Calculated properties

Task: estimate the PBEsol result for orthorhombic InWN3 (space group Pmc2_1, #26).
Answer: k (193 nm) 1.879

Q: What does PET-MAD-S 1.6 (machine-learned potential) give for orthorhombic Ba3Ag3Cd2InGe6 (space group F222, #22) (+3.38% shear strain between [010] and [100])?
A: The energy difference ΔE with respect to the unstrained lattice is 3.649 meV/atom and the shearing stress is 1.407 GPa.

Q: What does LDA give for orthorhombic Au4Sn2BiSb (space group F222, #22) (remark: doubtful: it includes the strain energy of another functional's geometry)?
A: The relative energy vs. I4/mmm ordering is -4.332 meV/atom.

Q: What does PET-OMat-S (machine-learned potential) give for Fe5Si (space group P-62m)?
A: The bulk modulus K is 115 GPa.

Task: estimate the PBEsol result for tetragonal La2NdAg (space group I4/mmm, #139).
Answer: computed bandgap energy 0.0 eV

Task: estimate the optB88-vdW result for monoclinic CuInCl4 (space group C2/m, #12).
Answer: modulus of rigidity (Hill average) 7.72 GPa, Young's modulus (Voigt–Reuss–Hill average) 20.97 GPa and ν_VRH 0.358

Q: What does PBEsol give for orthorhombic Rb2AuBi (space group Cmcm, #63)?
A: The modulus of rigidity (Hill average) is 5.86 GPa, the Young's modulus (Voigt–Reuss–Hill average) is 15.46 GPa, the ν_VRH is 0.320, the polycrystalline longitudinal sound velocity is 1.877 km s⁻¹ and the polycrystalline transverse sound velocity is 0.967 km s⁻¹.

Q: What does PBEsol give for cubic LiHfRhGe (space group F-43m, #216)?
A: The electron effective mass is 0.56 m₀.

Task: estimate the r2SCAN result for rhombohedral Ca4P2BrI (space group R-3m, #166).
Answer: bulk modulus K 37 GPa

As measured, HfS2 (P-3m1) has a band gap of 1.96 eV (1T octahedral layered).
Q: What does HSE06 give for 1T-HfS2?
A: The computed bandgap energy is 1.8 eV.

Task: estimate the r2SCAN+rVV10 result for tetragonal TiPt2Al5 (space group I4/mmm, #139).
Answer: formation enthalpy -0.7 eV atom⁻¹

Q: What does SevenNet-l3i5+D3(BJ) (machine-learned potential) give for monoclinic C6H3F3 (space group C2/c, #15) (at 4.5 GPa) (remark: doubtful: it relaxed to a cell whose proportions differ from the given one's by over 8%)?
A: The softest optical mode frequency at q = 0 (negative if unstable) is -38.27 1/cm.

Q: What does HSE06 give for monoclinic HfWO5 (space group Cm, #8)?
A: The computed bandgap energy is 2.2 eV.

Q: What does r2SCAN give for orthorhombic PdNi3B2 (space group Fmm2, #42) (+2% uniaxial strain along [100], other dimensions held)?
A: The avg. NN distance rNN is 2.151 Å, the shortest Ni–neighbor distance in the first coordination shell is 2.129 Å and the largest Ni–ligand distance in the first coordination shell is 2.220 Å.

Experimentally, Cd5SeTe4 (alloy, F-43m) has a band gap of 1.43 eV (photoluminescence).
Q: What does HSE06 give for Cd5SeTe4 (space group I-4m2)?
A: The computed bandgap energy is 1.4 eV.

Experiment gives SiO2 (P42/mnm) an optical gap of 8.75 eV (single crystal, 290 K, optical absorption threshold).
Task: estimate the LAK result for moganite (SiO2) (space group C2/c).
Answer: computed Eg^dir 6.669 eV